Simulation summary

When Cl1 H2 Mg1 P1 [Pmm2] is calculated with r²SCAN, the formation energy is -0.77 eV per atom.

When LiBS2 [I-42d] is calculated with PBE, the density is 2.28 g/cm³ and the cohesive energy is 4.30 eV/atom.

We ran r²SCAN on CrHfN2 [R-3m] and found that its bulk modulus is 265 GPa.

We ran r²SCAN on Ta2WCAs [Cmcm] and found that its formation energy is -0.33 eV per atom.

When Ni1 O3 Rb2 [Cmcm] is calculated with r²SCAN+rVV10, the magnetic moment is 0.00 μB per atom.

We ran r²SCAN+U on Mn1 O3 Pb1 [Pnma] and found that its magnetic moment is 0.60 μB per atom.

We ran vdW-DF3-opt2 on Br1 Hf1 N1 [Pmmn] and found that its density is 7.18 g/cm³ and its energy above competing phases is 29 meV/atom.

When Cs2 O2 S1 Sn1 [Cmcm] is calculated with r²SCAN+rVV10, the magnetic moment is 0.00 μB per atom.

We ran r²SCAN+rVV10 on chalcopyrite TlCuSe2 and found that its calculated band gap is 0.00 eV.

We ran r²SCAN+rVV10 on CaTa2O5Cl2 [I4/mmm] and found that its volume is 16.8 Å³ per atom.

When O1 Zr2 [Pnnm] is calculated with r²SCAN, the magnetic moment is 0.00 μB per atom.

We ran r²SCAN on Ni2ZrSn [Fm-3m] and found that its bulk modulus is 162 GPa.

We ran r²SCAN on KLaTa2O7 [Amm2] and found that its volume is 15.2 Å³ per atom.

We ran r²SCAN on Bi1 F6 Na1 [R-3] and found that its shear modulus is 9.1 GPa and its Young's modulus is 21 GPa.

When Au1 Ga1 Zr1 [F-43m] is calculated with r²SCAN, the magnetic moment is 0.00 μB per atom.

We ran r²SCANh on Cu1 Li1 O2 [C2/m] and found that its magnetic moment is 0.00 μB per atom.

When Cs6 Pr4 Te9 [P2/m] is calculated with PBE (remark: 4f levels left out), the calculated band gap is 0.44 eV.

We ran r²SCAN+U on F4 Fe1 Na1 [C2/c] and found that its largest atomic moment is 3.99 μB, its magnetisation is 0.00 T and its lead of parallel spins over the best other order is -6.4 meV per magnetic atom.

We ran r²SCAN on O1 Pb1 [P2_13] and found that its magnetic moment is 0.00 μB per atom.

We ran r²SCAN on Cs2CuAlF6 [Fm-3m] and found that its formation energy is -2.97 eV per atom.

When C1 Mo2 Pr2 Si4 [Cmmm] is calculated with PBE, the formation energy is -0.51 eV per atom.

When Be2 Cu1 Ni6 [Immm] is calculated with r²SCAN, the density is 8.02 g/cm³, the energy above competing phases is 124 meV/atom, the cohesive energy is 4.46 eV/atom and the states at Fermi level is 0.85 per eV per atom.

When Li2 Mo1 O4 [Pmn2_1] is calculated with PBE, the magnetic moment is 0.00 μB per atom.

When As2 Ba1 Pd2 [P4/mmm] is calculated with r²SCAN, the calculated band gap is 0.00 eV. In experiments on it, the band gap is 0 eV (a metal, no gap).

When Co1 Cs3 S3 [Cmcm] is calculated with PBEsol, the largest atomic moment is 2.26 μB, the magnetisation is 0.00 T and the lead of parallel spins over the best other order is -17 meV per magnetic atom.

We ran r²SCAN+rVV10 on Cs2 Pt1 Xe1 [Fm-3m] and found that its volume is 39.4 Å³ per atom.

When 2H-AgFeO2 is calculated with r²SCAN, the density is 6.57 g/cm³, the energy above competing phases is -6 meV/atom and the cohesive energy is 4.42 eV/atom. Experiment gives AgFeO2 (delafossite, R-3m) a density of 6.39 g/cm³ (single crystal, Berman balance in toluene).

When Li1 S2 Y1 [R-3m] is calculated with r²SCANh, the formation energy is -2.16 eV per atom.

When Cs4SrCl6 [R-3c] is calculated with PBEsol, Reuss's bound at 300 K, the Reuss bulk modulus at 300 K by PBEsol is 11 GPa.

We ran r²SCAN on Co2FeO4 [R-3m] and found that its magnetic moment is 0.00 μB per atom. As measured, Co2FeO4 (spinel, Fd-3m) has a saturation moment per atom of 0.143 μB.

We ran HSE06 on F1 Li4 N1 [P4/nbm] and found that its calculated least direct gap is 3.06 eV, its density is 1.80 g/cm³ and its energy above competing phases is 33 meV/atom.

We ran HSE06 on I3 N3 Ti2 Zr1 [Pmmn] and found that its calculated least direct gap is 1.11 eV.